First-principles data

* ScAl2N3 in P3m1, -1% biaxial strain parallel to (0001): PBEsol energy relative to the unstrained cell 2.948 meV/atom, mean in-plane stress, positive in tension -3.926 GPa
* β-brass (CuZn): PBE volume 13.0 Å³/atom; vs lab value: volume = 12.77 Å³/atom (diffraction)